Task: estimate the PBEsol result for Pt5Ni4Co (P4/mmm).
Answer: cell length a 2.673 Å, unit-cell parameter c 17.97 Å, theoretical density 16.41 g/cm3, average nearest-neighbor distance 2.604 Å, shortest Pt–neighbor distance in the first coordination shell 2.601 Å and longest Pt bond length in the first coordination shell 2.673 Å

Q: What does HSE06+D3 give for kawazulite (Bi₂Te₂Se) (uniaxially strained by -0.75% along [11̄00])?
A: The cell length a is 4.268 Å, the unit-cell parameter c is 30.73 Å, the theoretical density is 7.696 g/cm3, the average nearest-neighbor distance is 3.034 Å, the shortest Se–neighbor distance in the first coordination shell is 3.082 Å and the longest Se bond length in the first coordination shell is 3.087 Å.
Experimentally, unstrained Bi2Te2Se (kawazulite, R-3m) has a density of 8.08 g/cm³ (calculated from X-ray cell). Experimentally, unstrained Bi2Te2Se (tetradymite type, R-3m) has a = 4.28, c = 29.86 Å (hexagonal axes).

Task: estimate the r²SCAN+D3(BJ) result for trigonal InGa₇Te₂Se₆ (P3m1, #156) (pressurized to 6 GPa).
Answer: cell length a 3.737 Å, unit-cell parameter c 30.79 Å, theoretical density 5.939 g/cm3, average nearest-neighbor distance 2.443 Å, shortest Te–neighbor distance in the first coordination shell 2.557 Å and longest Te bond length in the first coordination shell 2.717 Å

Task: estimate the HSE06 result for monoclinic Ba₃SrMg₂Si₄O₁₄ (Cm, #8).
Answer: cell length a 11.50 Å, unit-cell parameter b 11.61 Å, unit-cell parameter c 5.353 Å, theoretical density 4.111 g/cm3, average nearest-neighbor distance 1.820 Å and lattice angle β of the conventional cell 90.47 deg

Q: What does rVV10 give for triclinic C₂₄H₁₅AsF₆O₈S₈ (P1̄, #2)?
A: The cell length a is 7.113 Å, the unit-cell parameter b is 10.22 Å, the unit-cell parameter c is 10.76 Å, the theoretical density is 2.065 g/cm3 and the average nearest-neighbor distance is 1.343 Å.
Experiment gives it a = 7.225, b = 10.486, c = 10.834 Å (270 K, synchrotron X-ray diffraction, on the paper's own axes).

Task: estimate the r2SCAN result for YSc2As3 (I4/mmm).
Answer: cell length a 3.974 Å, unit-cell parameter c 16.77 Å, theoretical density 5.062 g/cm3 and average nearest-neighbor distance 2.746 Å

Q: What does PBEsol give for tetragonal TaIr₃ (I4/mmm, #139)?
A: The cell length a is 3.886 Å, the unit-cell parameter c is 15.56 Å, the theoretical density is 21.41 g/cm3 and the average nearest-neighbor distance is 2.736 Å.
When TaIr3 (Pm-3m) is measured, the density is 20.6 g/cm³ (approximate).

Task: estimate the r²SCAN+D3(BJ) result for cubic SiF₄ (I4̄3m, #217) (pressurized to 2 GPa) (remark: doubtful).
Answer: cell length a 5.048 Å